Computed values

Calculations on scheelite-type CaMoO4 in I41/a (+3% biaxial strain in the (110) plane, other dimensions held) with r2SCAN meta-GGA (remark: without LO-TO splitting) yield an ω_max(Γ) of 882 cm-1. In the lab, unstrained CaMoO4 (I41/a) shows a highest zone-centre phonon of 879 cm⁻¹ (spontaneous Raman).
With SevenNet-0 (machine-learned potential), we obtain for MgGa2Se4 in I-4 a bulk modulus of 33 GPa.
With r2SCAN meta-GGA, we obtain for CaBiAsO6 in P312 (under biaxial strain of +1% in the (11-20) plane) (remark: without LO-TO splitting) an ω_max(Γ) of 657 cm-1.
Calculations on MgCd2Hg2Te5 in R3m with DFT (PBEsol) yield a ΔHf of -0.4 eV atom⁻¹.